Calculated properties

Task: estimate the DFT-HSE06 result for HfO2 (space group C2/m).
Answer: calculated smallest valence-to-conduction band gap at the same k-point 6.519 eV
Experimentally, HfO2 (monoclinic, P21/c) has a smallest direct gap of 5.61 eV (powder, 300 K, diffuse reflectance).

Task: estimate the vdW-DF-cx result for AgTlGeSe4 (space group No. 82).
Answer: calculated smallest valence-to-conduction band gap at the same k-point 0.296 eV